When NaCl-type SnSe is calculated with PW91, the longitudinal acoustic velocity (polycrystalline average) is 3.905 km/s, the shear sound speed (polycrystalline) is 2.252 km/s and the Debye temperature (elastic) is 246.4 K. Experiment gives SnSe (Pnma) a transverse speed of sound of 1250 m/s (ultrasonic pulse echo). Experiment gives SnSe (orthorhombic distorted rock salt, Pnma) a Debye temperature of 188 K (300 K). Experiment gives SnSe (α, Pnma) a longitudinal speed of sound of 2717 m/s. When cubic V₄FeS₈ [F-43m, #216] is calculated with SevenNet-0 (machine-learned potential), the longitudinal acoustic velocity (polycrystalline average) is 5.528 km/s, the shear sound speed (polycrystalline) is 2.948 km/s and the Debye temperature (elastic) is 381.3 K. When cubic LaPb₃ [Pm-3m, #221] (on the lattice of LaSn3) is calculated with PET-OMat-S (machine-learned potential), the longitudinal acoustic velocity (polycrystalline average) is 3.171 km/s, the shear sound speed (polycrystalline) is 1.668 km/s and the Debye temperature (elastic) is 183.0 K. When tetragonal ZrVN₂ [P4/mmm, #123] is calculated with DFT-PBE (remark: not the ground state), the longitudinal acoustic velocity (polycrystalline average) is 8.000 km/s, the shear sound speed (polycrystalline) is 4.632 km/s and the Debye temperature (elastic) is 692.3 K. When AuCu3-type ScIn₃ [Pm-3m, #221] is calculated with PET-OMat-S (machine-learned potential), the longitudinal acoustic velocity (polycrystalline average) is 3.358 km/s, the shear sound speed (polycrystalline) is 1.605 km/s and the Debye temperature (elastic) is 187.6 K. We ran GFN1-xTB (tight binding) on RuO2 [Pa-3] and found that its longitudinal acoustic velocity (polycrystalline average) is 6.182 km/s, its shear sound speed (polycrystalline) is 3.239 km/s and its Debye temperature (elastic) is 505.3 K. In experiments on RuO2 (P42/mnm), the Debye temperature is 650 K (calorimetric, heat capacity at 0.54-10 K). We ran MACE-MPA-0 (machine-learned potential) on NaCl-type TiB and found that its longitudinal acoustic velocity (polycrystalline average) is 8.691 km/s, its shear sound speed (polycrystalline) is 4.833 km/s and its Debye temperature (elastic) is 712.5 K. Experimentally, TiB (Pnma) has a Debye temperature of 662 K (calorimetric, traces of TiB2, low-temperature specific heat). When cubic TaC is calculated with PET-OMAD-S (machine-learned potential), the longitudinal acoustic velocity (polycrystalline average) is 5.938 km/s, the shear sound speed (polycrystalline) is 3.272 km/s and the Debye temperature (elastic) is 489.0 K. In experiments on it, the Debye temperature is 616 K (calorimetric, per gram-atom of alloy, low-temperature heat capacity).